Calculated properties

crystal  symmetry  system  method  remark  result  experimental value
hexagonal intermetallic AuZn  P-6m2, no. 187  -  r2SCAN  without LO-TO splitting  ω_max(Γ) 156 1/cm  -
orthorhombic scandium indium nitride ScInN2  Pmmn, no. 59  pressure: 6 GPa  DD-RSH-CAM  -  calculated Eg^dir 3.324 eV  -
zircon-type LuVO4  I4_1/amd, no. 141  -1.2% axial strain in the [001] direction  DD-r2SCANH  -  calculated band gap 5.50 eV  unstrained LuVO4 (I41/amd): band gap = 3.8 eV (single crystal)
rhombohedral beryllium cadmium zinc selenide BeCd2ZnSe4  R3m, no. 160  -  r2SCAN  -  minimum optical phonon frequency ω_min at the Γ point (imaginary modes negative) 27.38 1/cm; average high-frequency dielectric constant 6.309; isotropically averaged refractive index n(λ → ∞) 2.512  -
triclinic cobalt niobium oxide Co3Nb2O8  P-1, no. 2  -  PBEsol  -  electron spin polarization in an energy window around EF -93.01 %; Hill shear modulus 59.21 GPa; Hill Young's modulus EH 160.0 GPa; maximum atom-resolved spin moment 2.519 μB; Poisson's ratio (Hill) 0.351; polycrystalline P-wave velocity 6.609 km/s  -
orthorhombic tin oxide SnO  Pca2_1, no. 29  -  LDA+U  -  cell volume per atom 17.6 A^3/atom  SnO (P4/nmm): volume = 17.48 Å³/atom (diffraction)
tetragonal calcium scandium sulfide CaScS2  P4/mmm, no. 123  -  r2SCAN  -  resistivity–mean free path product in the basal plane 15.83 10⁻¹⁶ Ω m²; ρ0 × λ (∥ c) 17.15 10⁻¹⁶ Ω m²  -
trigonal lithium titanium fluoride Li2TiF6  P-31m, no. 162  sheared by +2.25% between the [0001] and [1-100] axes  rev-vdW-DF2  -  energy relative to the unstrained structure 0.718 meV per atom; τ 0.992 GPa  -